Calculated properties

According to HSE06, BaSrAl4O8 (P1) has a computed band gap Eg of 5.92 eV.
According to GGA-PBEsol, AgSnSb (P3m1) has a ΔEf of 0.08 eV per atom.
At the HSE06 level, M-niobia shows a computed smallest direct gap of 3.288 eV. In the lab, Nb2O5 (orthorhombic, Pbam) shows a band gap of 3.5 eV.
According to GGA-PBEsol, Sr2AsCl (R-3m) has a lowest optical-branch frequency at the BZ center (negative for an imaginary mode) of 86.34 cm-1.
According to r²SCAN, Hf2Ti2Cr3N7 (R3m) (at 6 GPa) (remark: doubtful) has an electronic density of states near the Fermi level (within about 0.4 eV) of 0.266 states/eV per atom, a spin polarization near the Fermi level of -35.90 % and a max. atomic spin moment ms of 2.422 μB.
At the GGA-PBEsol level, MgNi2Al (P4/mmm) shows an electronic density of states near the Fermi level (within about 0.2 eV) of 0.515 states/eV per atom and a Fermi velocity averaged over the Fermi surface of 4.845 10⁵ m/s.
At the GGA-PBEsol level, face-centered cubic metallic rhodium (-1% biaxial strain in the (110) plane) shows a volume per atom of 13.3 Å³/atom. As measured, unstrained Rh (Fm-3m) has a volume of 13.75 Å³/atom (diffraction).
According to r²SCAN, CaPb3Ge2O8 (C2) (-0.5% uniaxial strain along [010]) has a conduction-band effective mass of 1.29 m0.
At the TM level, 2H-tungsten(IV) telluride (P63/mmc) (at 2 GPa) shows an onset of the high-absorption region (α ≥ 10/μm) of 1.406 eV, a reflectance at 589 nm of 45.58 %, a real refractive index (589 nm) of 4.732, an Im(ñ) at 589 nm of 1.388, a real refractive index (193 nm) of 1.625 and an Im(ñ) at 193 nm of 2.033.
At the OFR2 level, B20 MnSi (P213) (+1% biaxial strain in the (110) plane) shows a magnetization M of 0.50 μB/atom. Measurements on unstrained MnSi (P213) find a saturation moment per atom of 0.2 μB (below Curie temperature).
At the TASK level, Hf3Br2Cl4 (P3m1) (-2.25% biaxial strain in the (0001) plane) shows a computed smallest direct gap of 2.022 eV.
At the SG4 level, HgZrF6 (P-31c) (remark: doubtful: it relaxed to a cell whose proportions differ from the given one's by over 8%) shows a harmonic mean of the directional hole effective masses of 1.748 m0.